First-principles data

[LDA] monoclinic ordered Ga0.5Al0.5As (space group Cm): volume per atom = 22.1 Å³/atom
[r2SCAN] hexagonal Nb-Al compound NbAl2 (space group P6/mmm): calculated band gap = 0.00 eV
[HSE06@PBE] β-sodium thioantimonate, +4.5% shear strain between [001] and [110]: calculated band gap = 2.96 eV
[optB88-vdW] YInAlN3 (space group P3m1): c33 = 361.2 GPa, c44 = 72.85 GPa
[r2SCAN] W2MoO9 (space group P4/mmm): volume per atom = 13.8 Å³/atom
[vdW-DF] BaMg14Ga (space group Amm2), +0.5% biaxial strain in the (010) plane: mean density of states in a window of roughly ±0.4 eV centred on E_F = 0.462 states/eV per atom
[MACE-MPA-0 (machine-learned potential)] trigonal GePbC (space group P3m1): Voigt–Reuss–Hill shear modulus = 10.96 GPa, polycrystalline Young's modulus (Hill) = 30.91 GPa, c11 = 95.43 GPa, c12 = 41.68 GPa, c13 = 40.49 GPa, c33 = 81.89 GPa
[revPBE+D3(BJ)] silver subfluoride (Ag2F): B_0 = 97 GPa
[PBE] NbW (space group Cmmm), on the lattice of VW: mean density of states in a window of roughly ±0.2 eV centred on E_F = 0.494 states/eV per atom, mean Fermi speed = 9.232 10⁵ m/s
[PET-MAD-S 1.6 (machine-learned potential)] B1-molybdenum mononitride: volume per atom = 10.1 Å³/atom; vs measured: MoN (P63mc): volume = 10.01 Å³/atom (diffraction)
[PBE+U] monoclinic lithium yttrium iron fluoride (LiYFeF6) (space group Cc): ΔE_f = -3.55 eV atom⁻¹
[PET-OMAD-S (machine-learned potential)] trigonal ordered Cd0.125Hg0.125Zn0.75S (space group P3m1): lowest zone-centre optic mode frequency (negative when imaginary) = 20.32 1/cm